Simulation summary

With HSE06, we obtain for Cr2ScB6 in No. 191 a net spin moment of 0.47 μB/atom.
Calculations on Cu3Ti2 in No. 129 (strained +1.12% in shear between [100] and [001]) with HSE06 yield a net spin moment of 0.10 μB/atom.
With r2SCAN, we obtain for PtNi4Pd4 in No. 139 a net spin moment of 0.59 μB/atom.
Calculations on Ga3Cr7 in No. 12 with PBEsol (remark: doubtful) yield a net spin moment of 0.25 μB/atom.
With r2SCAN, we obtain for Sc2V2O7 in C2/m (spins alternating (110) planes) a net spin moment of 0.00 μB/atom.
Calculations on Ni3Co3FeMn in No. 66 (biaxially strained by -2% in the (001) plane) with PBEsol yield a net spin moment of 1.34 μB/atom.
Calculations on Zn3Ni7 in No. 12 (ferromagnetic) with optB86b-vdW yield a net spin moment of 0.16 μB/atom.
With HSE06, we obtain for MnS6F2 in No. 12 (antiferromagnetic order between adjacent (110) planes) a net spin moment of 0.00 μB/atom.
Calculations on AgCo3Ru in No. 160 with LDA yield a net spin moment of 0.94 μB/atom.
Calculations on Cu3Ag2Ru in No. 156 (biaxially strained by +1.2% in the (0001) plane) with r2SCAN-L (remark: doubtful) yield a net spin moment of 0.15 μB/atom.
With PBEsol, we obtain for SnCuCoCr in No. 129 a net spin moment of 0.91 μB/atom.
With LDA, we obtain for D022 VPt3 in I4/mmm a net spin moment of 0.12 μB/atom. In experiments on it, the saturation moment per atom is 0.025 μB (4.2 K, high-field magnetization to 150 kOe).
Calculations on CoTa7 in No. 229 (same cell size and shape as V7Co) with HISS yield a net spin moment of 0.08 μB/atom.
With PBEsol, we obtain for Co5Pt4 in I4/mmm a net spin moment of 1.15 μB/atom.
Calculations on ReNb2S4Se2 in No. 156 with rVV10 (remark: doubtful) yield a net spin moment of 0.09 μB/atom.
Calculations on Ni4Co2AuIn3 in Pm (-0.75% biaxial strain in the (001) plane) with PBEsol yield a net spin moment of 0.40 μB/atom.
Calculations on MnCu2SiSSe3 in No. 8 with PBEsol+SOC yield a net spin moment of 0.62 μB/atom.
With r2SCAN, we obtain for Al2Co8TiW in No. 156 a net spin moment of 1.05 μB/atom.
Calculations on Ni2Fe3Mn2 in No. 107 (under biaxial strain of -3% in the (110) plane, other dimensions fixed) with PBEsol (remark: doubtful: the cells may be in different spin or electronic states, so their differences needn't come from the stated change) yield a net spin moment of 0.37 μB/atom.
With LDA, we obtain for UAgSb2 in P4/nmm a net spin moment of 0.60 μB/atom.
Calculations on Pd2NpSi2 in No. 139 with HSE06 yield a net spin moment of 0.00 μB/atom.
Calculations on MnAg2GeS4 in No. 82 (parallel spin configuration) with rVV10 yield a net spin moment of 0.62 μB/atom.
With r2SCAN, we obtain for In3VO6 in No. 146 (antiferromagnetic order between adjacent (10-10) planes) a net spin moment of 0.00 μB/atom.
Calculations on Rh3Mn2As in No. 164 (same cell size and shape as Mn2Rh3Sb) with PBEsol+SOC yield a net spin moment of 1.62 μB/atom.